Computed values

optB88-vdW predicts that AuAsTe (space group Pca2_1, No. 29) has a formation energy of -0.02 eV/atom.
DFT-r2SCAN predicts that LaIr4Pb (space group F-43m) has a bulk modulus of 189 GPa.
r2SCAN+rVV10 predicts that MgO2 (space group I4/mcm, No. 140) has a formation energy of -1.72 eV/atom. As measured, MgO2 (Pa-3) has a formation enthalpy of -148.9 kcal/mol (298 K).
DFT-r2SCAN gives Cu3FePdO8 (space group C2, No. 5) a formation energy of -0.77 eV/atom.
DFT-r2SCAN predicts that V2MoSnH (space group Ama2, No. 40) has a formation energy of -0.13 eV/atom.
r2SCAN+rVV10 gives PbCd2O4 (space group Pbam, No. 55) a shear modulus of 45 GPa and a Young's modulus of 121 GPa.
DFT-HSE06 predicts that Tl2HfF6 (space group P-62m, No. 189) has a calculated least direct gap of 3.90 eV, a density of 8.25 g/cm³ and an energy above competing phases of 92 meV/atom.
DFT-r2SCAN gives K2Cd(N3)4 (space group I-4, No. 82) an electronic permittivity by r2SCAN of 2.60.
r2SCAN, of the electrons alone predicts that CaBr2 (space group C2/c, No. 15) has a refractive index of 1.678 and a birefringence of 0.058.
DFT-r2SCAN gives Ti2CuZn (space group Fm-3m) a magnetic moment of 0.40 μB/atom.
DFT-HSE06 predicts that LiOH·H2O (space group Cm, No. 8) has a calculated least direct gap of 6.55 eV.
PET-MAD, Reuss's bound at 300 K (on a structure that the potential relaxed and DFT didn't) predicts that La2(SO4)3 (space group C222) has a Reuss bulk modulus at 300 K by a learned potential of 57 GPa.
DFT-r2SCAN predicts that Sc2Ir3Cu6Zn6 (space group I4/mmm, No. 139) has a bulk modulus of 152 GPa.
DFT-r2SCAN predicts that V(HF2)F2 (space group C2/m, No. 12) has a formation energy of -2.70 eV/atom.
DFT-r2SCAN predicts that Li3Eu4As3F2 (space group R3m) has a calculated band gap of 0.00 eV.
DFT-HSE06 gives double perovskite Ba2MnMoO6 (space group Fm-3m) a magnetic moment of 0.00 μB/atom.
DFT-r2SCAN gives K2PtIrTe4 (space group P-3m1, No. 164) a formation energy of -0.63 eV/atom.
DFT-r2SCAN predicts that NbVS2 (space group P2_1/m, No. 11) (no spin) has a shear modulus of 84 GPa and a Young's modulus of 211 GPa.
DFT-r2SCAN predicts that Si2N3H (space group Cmc2_1, No. 36) has a density of 2.74 g/cm³, an energy above competing phases of -20 meV/atom and a cohesive energy of 5.43 eV/atom.
r2SCAN+rVV10 predicts that NaMgF3 (space group Pnma) has a formation energy of -3.58 eV/atom. In experiments on it, the formation enthalpy is -1702 kJ/mol (powder, 298 K, precipitation calorimetry).
DFT-r2SCAN gives K2C2O5 (space group Pmc2_1, No. 26) a volume of 14.7 Å³/atom.
DFT-HSE06 predicts that Sr2CuWO6 (space group I4/m, No. 87) has a calculated band gap of 3.28 eV.
DFT-r2SCAN gives K2OsTaO6 (space group Fm-3m) a density of 7.40 g/cm³ and a cohesive energy of 5.68 eV/atom.
DFT-r2SCAN gives Zr3Rh2PtSn3 (space group P-62m, No. 189) a formation energy of -0.80 eV/atom.